Calculations on a (11-20)-oriented hexagonal CoAg surface (P-6m2) (4.1 Å film) with PBE yield an average nearest-neighbor distance ⟨d_NN⟩ of 2.477 Å, a film thickness t from the outermost nuclear positions of 2.954 Å and a minimum nearest-neighbour distance of 2.107 Å.
Calculations on a (001)-oriented fcc Pd surface (5.8 Å film) with PBEsol yield an average nearest-neighbor distance ⟨d_NN⟩ of 2.721 Å, a film thickness t from the outermost nuclear positions of 3.813 Å and a minimum nearest-neighbour distance of 2.721 Å.
With LDA, we obtain for a neutral vacancy on the selenium sublattice (site 4 of 4) in hexagonal ordered Ta0.75Nb0.25Se2 (P-6m2) (36-atom cell, from the pure elements) (remark: doubtful: it includes the strain energy of another functional's geometry) a defect formation enthalpy ΔH_f of 2.84 eV.
With vdW-DF-C09, we obtain for a (100)-oriented monoclinic YNbO4 surface (P21) (15.3 Å film) a CBM depth below vacuum of 4.23 eV.
Calculations on a (010)-oriented orthorhombic AgTlTe surface (Pnma) (9.7 Å film) with r2SCAN yield an E_surf of 0.28 J/m2.
With r²SCAN+rVV10, we obtain for monoclinic HfSnS2Se2 (Pm) (remark: doubtful: it includes the strain energy of another functional's geometry) a heat of formation of -1.05 eV/atom.
Calculations on the (010) surface of Si2N2O (Cmc21) (5.5 Å film) with PBEsol yield a CBM depth below vacuum of 3.21 eV.
Calculations on B substituting for C (next to 4 Ta and 2 V) in VTaC2 (P4/mmm) (1 in 16) with PBEsol yield an average DOS within approximately ±0.4 eV of the Fermi level of 0.493 states/eV per atom.
With PBEsol, we obtain for the (001) surface of Ta2NbGe6 (C222) (20.3 Å film) an E_vac − E_F of 4.41 eV.
Calculations on a (11-20)-oriented CuPt-ordered In0.5Ga0.5Sb surface (11.4 Å film) with LAK yield a CBM depth below vacuum of 3.96 eV.
Calculations on a neutral Ga vacancy in GaIn3N4 (P-43m) (32-atom cell) with PBE yield a net μ_spin per cell of 3 μ_B and a largest local spin magnetic moment μ_spin of 0.471 μ_B.
Calculations on a (100)-oriented tetragonal CaBe2Ge2 surface (P4/nmm) (4.0 Å film) with SevenNet-0 (machine-learned potential) yield an E_surf of 0.79 J/m2.
Experiment gives KTa0.5Nb0.5O3 (alloy) a band gap of 3.6 eV. With PBE, we obtain for cubic ordered KTa0.5Nb0.5O3 (Fm-3m) a theoretical largest eigenvalue gap in the neighborhood of the Fermi level of 1.704 eV and a theoretical energy gap between occupied and unoccupied states of 1.704 eV.
With PBE, we obtain for neutral interstitial oxygen in orthorhombic MgMn3F8 (Immm) (24-atom cell) a net μ_spin per cell of 9.999 μ_B.
Calculations on hexagonal NbRuB (P-62m) with PBE yield a lattice constant a of 6.302 Å and a cell length c of 3.229 Å.
Experimentally, Ba2YTaO6 (Fm-3m) has a band gap of 4.6 eV (powder, diffuse reflectance). With PBE, we obtain for Ba2YTaO6 (Fm-3m) a theoretical minimum direct band gap of 3.398 eV.
With PBE+D3(BJ), we obtain for InPN2 (P3m1) a mean atomic volume of 13.9 Å3/atom.
Calculations on an atomically thin sheet of monoclinic CdBiO2Cl (P21/m) (1 layer) with MACE-MPA-0+D3(BJ) (machine-learned potential) yield an energy of cleavage of 0.90 J/m2.
With revPBE+D3(BJ), we obtain for lead incorporated on the indium sublattice in hexagonal ordered In0.5Ga0.5Se (P-6m2) (1 in 8) (remark: doubtful: the moment doesn't fit the electron count, so bands are partly filled on this k-mesh) a net μ_spin per cell of 0.736 μ_B and a largest local spin magnetic moment μ_spin of 0.242 μ_B.
Measurements on bulk PbS (NaCl type, Fm-3m) find a band gap of 0.42 eV (300 K, direct). Calculations on the (110) surface of galena (PbS) (8.5 Å film) with SCAN yield a theoretical bandgap energy of 1.61 eV.
Experiment gives bulk MgO (Fm-3m) a band gap of 7.6 eV. Calculations on a (110)-oriented cubic MgO surface (Fm-3m) (10.5 Å film) with r2SCAN yield a theoretical minimum direct band gap of 2.579 eV.
As measured, CdV2O6 (C2/m) has a = 9.359, b = 3.568, c = 6.98 Å (crystal structure determination, on the paper's own axes) and a density of 4280 kg/m³. Calculations on brannerite-type CdV2O6 (C2/m) with PBEsol yield a lattice constant a of 9.367 Å, a lattice parameter b of 3.535 Å, a cell length c of 6.935 Å, a density of 4.885 g/cm³, an average nearest-neighbor distance ⟨d_NN⟩ of 1.778 Å and a β angle of the conventional unit cell of 113.3 degrees.
Calculations on a neutral vacancy on the arsenic sublattice (7-fold site) in orthorhombic Ca3In2As4 (Pnnm) (36-atom cell, from the pure elements) with optB88-vdW (remark: doubtful: it includes the strain energy of another functional's geometry) yield a defect formation enthalpy ΔH_f of 1.76 eV.
With PBEsol, we obtain for the (110) surface of CoNiGeSi (Pmm2) (6.7 Å film) an E_surf of 1.30 J/m2.
As measured, Mg0.4Cd0.6Te (alloy, F-43m) has a band gap of 2.35 eV (film, 5 K). Calculations on monoclinic ordered Mg0.4Cd0.6Te (Cm) with HSE06@PBE yield a theoretical largest eigenvalue gap in the neighborhood of the Fermi level of 1.782 eV and a theoretical energy gap between occupied and unoccupied states of 1.782 eV.
Calculations on hexagonal ordered Sn0.5Ge0.5 (P63mc) with PBEsol (remark: doubtful) yield an average DOS within approximately ±0.2 eV of the Fermi level of 0.044 states/eV per atom.
Calculations on orthorhombic ordered Zr0.5Ti0.5Si (Pmn21) with r2SCAN yield a mean atomic volume of 16.2 Å3/atom.
With PBEsol, we obtain for a (010)-oriented orthorhombic Mn3Pd2Au surface (Cmmm) (12.0 Å film) a total magnetic moment per atom of 2.16 μB/atom.
Measurements on Zr (α (hcp), P63/mmc) find a mean surface energy of 1.9 J/m². Calculations on the (0001) surface of omega-Zr (P6/mmm) (8.4 Å film) with PBE yield an E_surf of 2.01 J/m2.
With PBE+D3, we obtain for a (110)-oriented cubic LiZn surface (Pm-3m) (8.6 Å film) an average DOS within approximately ±0.2 eV of the Fermi level of 0.448 states/eV per atom.
With RPBE, we obtain for hexagonal LuYIr6B2C2 (P-6m2) an average DOS within approximately ±0.4 eV of the Fermi level of 0.374 states/eV per atom.
With PBE, we obtain for rhombohedral Cd5ZnSe6 (R3) a theoretical largest eigenvalue gap in the neighborhood of the Fermi level of 0.739 eV and a theoretical energy gap between occupied and unoccupied states of 0.739 eV.